ordered SnS0.5Se1.5 (space group P-1, triclinic) was studied in MS1 (remark: doubtful: it includes the strain energy of another functional's geometry), where its ΔHf equals -0.34 eV per atom.

lanthanum copper oxytelluride (space group P4/nmm, tetragonal) was studied in B1WC, where its calculated Eg (direct) equals 2.254 eV. When LaCuOTe (P4/nmm) is measured, the band gap is 2.4 eV (powder, optical measurement).

Within MACE-MPA-0 (machine-learned potential), TaNi6Sn (space group P4/mmm) is found to have an arithmetic mean of the Voigt and Reuss shear moduli of 92.57 GPa, an isotropic Young's modulus in the Voigt–Reuss–Hill (VRH) scheme of 238.9 GPa, a C11 of 295.6 GPa, a C12 of 144.0 GPa, a C13 of 143.6 GPa and a C33 of 261.3 GPa.

Within DFT (PBEsol), ordered In0.5Al0.5MoO4 (space group P-3m1, trigonal) ((0001) plane strained biaxially by +0.5%) is found to have a volume of 16.1 Å³ per atom.

Within PET-OMAD-S (machine-learned potential), CaScSb (space group P4/nmm, tetragonal) is found to have a compression modulus of 49 GPa.

Within PET-OMat-S (machine-learned potential), MnCo2Sn3 (space group Cmmm) (+1% biaxial strain in the (100) plane) is found to have a lowest ω_opt(Γ) (< 0 if imaginary) of 74.02 cm⁻¹.

Within LDA (VWN), erbium aluminate (space group R-3c, rhombohedral) is found to have a net spin moment of 0.60 μ_B/atom.

Within HSE06+D3(BJ), Hf2TeSeS8 (space group P-1) is found to have a volume of 21.5 Å³ per atom.

Within PET-OMat-S (machine-learned potential), Ga3P2Sb (space group I-4m2, tetragonal) ((001) plane strained biaxially by +0.8%) is found to have an average lattice thermal conductivity at 300 K of 19.25 W/(m·K), a lattice thermal conductivity κ⊥ (normal to c) at 300 K of 22.33 W/(m·K) and an isotropic average of the lattice thermal conductivity tensor at 300 K in the absence of isotopic disorder of 19.84 W/(m·K).

Within PBEsol0, AlBN2 (space group P3m1, trigonal) (pressurized to 4 GPa) is found to have a calculated Eg (direct) of 7.445 eV.

Within HSE06+D3(BJ), As2OSeS (space group P1, triclinic) ((010) plane strained biaxially by -2.4%) is found to have a lowest ω_opt(Γ) (< 0 if imaginary) of 56.84 cm⁻¹.

Within optB88-vdW, Mg2CdTi3Ru3Ir3 (space group Imm2, orthorhombic) (remark: doubtful: it includes the strain energy of another functional's geometry) is found to have an energy relative to the composition-weighted average of MgTiRuIr and CdTiRuIr in their F-43m forms of -2.672 meV per atom.

B2PAs (space group P-4m2, tetragonal) was studied in DD-r2SCANH, where its calculated VBM–CBM gap equals 1.86 eV.

CsZn4BiAs2 (space group P4/mmm, tetragonal) (pressurized to 1 GPa) was studied in DFT (r2SCAN) (remark: without LO-TO splitting), where its highest Γ-point phonon frequency equals 218 cm⁻¹.

NbMo5W2 (space group P-4m2) was studied in vdW-DF3-opt2, where its volume equals 16.1 Å³ per atom.

CaRhCu4 (space group F-43m, cubic) (using the CaAgCu4 cell parameters) was studied in DFT (r2SCAN), where its λep equals 0.349 and its conduction-electron mean free path at 300 K equals 4.793 nm.

Within DFT (LDA), Cr3Si-type Mo3Sn is found to have a near-Fermi-level density of states (DOS, window half-width ≈ 0.4 eV) of 0.566 states/eV per atom.

K2Mg2PSb (space group P4mm) was studied in DFT (r2SCAN), where its ΔHf equals -0.74 eV per atom.

Within r2SCAN+rVV10, LiLuPtSn (space group F-43m, cubic) is found to have a volume of 17.8 Å³ per atom.

Within DFT (PBEsol), Mo4AlGeC2 (space group P-6m2, hexagonal) is found to have a lowest ω_opt(Γ) (< 0 if imaginary) of 76.55 cm⁻¹, an ab-plane electron-phonon resistivity at 300 K of 24.11 μΩ·cm, a c-axis resistivity due to electron-phonon scattering at 300 K of 183.3 μΩ·cm, a λep of 0.795 and a conduction-electron mean free path at 300 K of 3.337 nm.

Within r2SCAN+SOC, Sc4SnC2Se (space group P-6m2, hexagonal) is found to have a near-Fermi-level density of states (DOS, window half-width ≈ 0.2 eV) of 0.209 states/eV per atom.

Within DFT (r2SCAN), ZnIn4P4S (space group R3m, rhombohedral) is found to have a calculated VBM–CBM gap of 0.98 eV.

ZrTiSi (space group I4/mmm, tetragonal) ((001) plane strained biaxially by +1.2%) was studied in hybrid DFT (HSE06) (remark: without LO-TO splitting), where its highest Γ-point phonon frequency equals 340 cm⁻¹.

Within DFT (PBEsol), MgZnGeSe2S2 (space group C2, monoclinic) is found to have an average electron effective mass of 0.21 m₀.

Within DFT (PBEsol), YLu3Sb2Se2 (space group Cm) (on the lattice of YLu3Sb2Te2) (remark: without LO-TO splitting) is found to have a highest Γ-point phonon frequency of 155 cm⁻¹.

Within vdW-DF2, YHf2N3 (space group P-3m1) is found to have a near-Fermi-level density of states (DOS, window half-width ≈ 0.2 eV) of 0.276 states/eV per atom.

Within PBEsol+DMFT, WCo8 (space group I4/mmm, tetragonal) is found to have a largest persistent d-electron local moment in the paramagnet of 0.461 μB, a maximum equal-time d-shell moment of 1.532 μB and a m*/m_band of 1.785.

rutile SnO2 (space group P42/mnm) was studied in DFT (r2SCAN) (remark: without LO-TO splitting), where its highest Γ-point phonon frequency equals 765 cm⁻¹. Measurements on it find a highest zone-centre phonon of 773 cm⁻¹ (rutile (cassiterite), Raman).

CoSn2I6 (space group C2/m, monoclinic) was studied in DFT (LDA), where its net spin moment equals 0.33 μ_B/atom.

Within DFT (r2SCAN), Hg4S3Te (space group P-4m2) (on the lattice of Cd4S3Te) is found to have an average nearest-neighbor distance of 2.593 Å and a Hg-site bond length averaged over the 4 nearest neighbours of 2.621 Å.

Within WC, Al7P2As3Sb2 (space group R3m) is found to have a calculated VBM–CBM gap of 0.36 eV.

Zn2SnTe4 (space group I-4, tetragonal) was studied in SevenNet-l3i5+D3(BJ) (machine-learned potential) (remark: without LO-TO splitting), where its highest Γ-point phonon frequency equals 183 cm⁻¹.